Computed values

With optB86b-vdW, we obtain for HfZrWMo3 (R3m, no. 160) (under biaxial strain of +3% in the (0001) plane, other dimensions fixed) a N(E) within ~0.2 eV of EF of 0.538 states/eV per atom. With DFT (PBE), we obtain for Sc2GaN3 (Immm, no. 71) an atomic volume of 11.0 Å³ per atom. With PBEsol+D3(BJ), we obtain for BaAl2 (Fd-3m, no. 227) a calculated band gap of 0.00 eV. As measured, HgTe (F-43m) has a longitudinal speed of sound of 2.76 km/s (298 K) and a Debye temperature of 142 K (sphalerite, 0 K). Calculations on HgTe (F-43m) with Stillinger-Weber (force field) yield a longitudinal acoustic velocity (polycrystalline average) of 2.759 km/s, a polycrystalline transverse sound velocity of 1.336 km/s and a Debye characteristic temperature from elastic data of 138.3 K. With DFT (PBEsol), we obtain for MgSnSe2 (P4/mmm) a N(E) within ~0.2 eV of EF of 0.079 states/eV per atom, a shear modulus (VRH average) of 33.10 GPa, a Young's modulus (Voigt–Reuss–Hill average) of 83.61 GPa, an elastic constant C11 of 100.8 GPa, an elastic constant C12 of 57.99 GPa and an elastic constant C13 of 18.20 GPa. With TPSS, we obtain for Li5MoNAs2 (P4/mmm) an atomic volume of 13.7 Å³ per atom. With rigid-ion Morse (force field), we obtain for MgZnO2 (R3m, no. 160) (under biaxial strain of +1.6% in the (0001) plane) a strain energy Es of 4.343 meV atom⁻¹ and a mean in-plane stress (negative in compression) of 3.608 GPa. Calculations on Ge3Br2I4 (P-3m1) with HSE06@PBE yield a calculated band gap of 1.82 eV. Calculations on CuPt (Pm-3m, no. 221) with DFT (PBEsol) yield a calculated band gap of 0.00 eV. Calculations on WNi2Al (Fm-3m, no. 225) with DFT (r2SCAN) yield a N(E) within ~0.2 eV of EF of 0.594 states/eV per atom. Calculations on Ga3P2As (Imm2, no. 44) with r2SCAN+D3(BJ)-ATM yield a low-frequency dielectric constant of 11.9. Calculations on AuInCr4Se8 (F-43m, no. 216) with MACE-MPA-0 (machine-learned potential) (remark: without LO-TO splitting) yield a highest optical phonon frequency at Γ of 256 cm^-1. Calculations on YGa2BN4 (P3m1) with PET-MAD-S 1.6 (machine-learned potential) yield a heat of formation of -0.57 eV/atom. Calculations on Rb2PbO3 (Cmc21) (on the lattice of Cs2PbO3) with HSE06@PBE yield a calculated min. direct gap of 2.402 eV. With DFT (LDA), we obtain for InBN2 (P3m1) (at 6 GPa) a calculated min. direct gap of 0.875 eV. With DFT (PBEsol), we obtain for rubidium chloride (Fm-3m, no. 225) (cell parameters taken from KCl) a mean distance to the closest neighbouring atom of 3.108 Å and a ⟨d⟩ from the Rb site to its 6 NNs of 3.108 Å. Experimentally, CuAlO2 (R-3m) has a volume of 10.04 Å³/atom (diffraction). With PBE+D3(BJ), we obtain for copper aluminum oxide (P4/mmm, no. 123) an atomic volume of 10.5 Å³ per atom. Calculations on ZrTaN2 (P-6m2, no. 187) (-0.75% [11-20] uniaxial strain) with DFT (PBE) yield a N(E) within ~0.2 eV of EF of 0.365 states/eV per atom, a mean Fermi velocity ⟨vF⟩ of 4.436 10⁵ m/s, a strain energy Es of 0.882 meV atom⁻¹ and a uniaxial stress σ (positive in tension) of -3.462 GPa. With DFT (PBEsol), we obtain for CoPt2Ni (Pmmm, no. 47) (under biaxial strain of -4.5% in the (001) plane) a total magnetic moment per atom of 0.76 Bohr magnetons per atom. Calculations on cubic perovskite YAlO3 (Pm-3m) with DFT (PBEsol) yield a directionally averaged hole effective mass (harmonic mean) of 0.735 mₑ. With EAM (force field), we obtain for Co2PtNi (Cmmm, no. 65) a lowest optical-branch frequency at the BZ center (negative for an imaginary mode) of 98.88 cm^-1. Calculations on EuCu (Pm-3m, no. 221) with DFT (PBE) yield a total magnetic moment per atom of 3.55 Bohr magnetons per atom. With PBE0@PBE, we obtain for BaSrHf2O6 (P4/mmm, no. 123) (under biaxial strain of +0.8% in the (110) plane) a calculated band gap of 6.13 eV. Calculations on NiRhAsBi (P3m1, no. 156) with PET-OMat-S (machine-learned potential) yield an atomic volume of 18.1 Å³ per atom. Measurements on BaFeO3 (R3m) find a volume of 13.08 Å³/atom (293 K, diffraction). Calculations on cubic perovskite BaFeO3 (spin-paired calculation) with DFT (PBE) yield an atomic volume of 12.0 Å³ per atom. With MACE-MPA-0 (machine-learned potential), we obtain for Al4PN3 (Cm) a lowest optical-branch frequency at the BZ center (negative for an imaginary mode) of 153.7 cm^-1. With CHGNet 0.3.0 (machine-learned potential), we obtain for SrInVO4 (I4mm, no. 107) (remark: without LO-TO splitting) a highest optical phonon frequency at Γ of 463 cm^-1. With PET-MAD-S 1.6 (machine-learned potential), we obtain for Ba2ZrTiO6 (P4mm, no. 99) (under biaxial strain of +3% in the (001) plane) an atomic volume of 14.5 Å³ per atom. With PBE+U, we obtain for SnGe2S2O4 (P1, no. 1) a calculated band gap of 1.34 eV. With DFT (PBEsol), we obtain for BaTaO3 (Pm-3m, no. 221) (cell parameters taken from BaCeO3) a N(E) within ~0.2 eV of EF of 0.334 states/eV per atom. With DFT (LDA), we obtain for copper (I4/mmm, no. 139) (at p = 9 GPa) a N(E) within ~0.2 eV of EF of 0.284 states/eV per atom, a mean Fermi velocity ⟨vF⟩ of 11.39 10⁵ m/s and an enthalpy relative to hcp of 30.24 meV atom⁻¹. With DFT (PBE), we obtain for Ni2In-type FeNiGe (remark: not the ground state) a N(E) within ~0.2 eV of EF of 1.030 states/eV per atom, a spin polarization near EF of -52.95 % and a largest local spin magnetic moment μ_spin of 2.074 μB.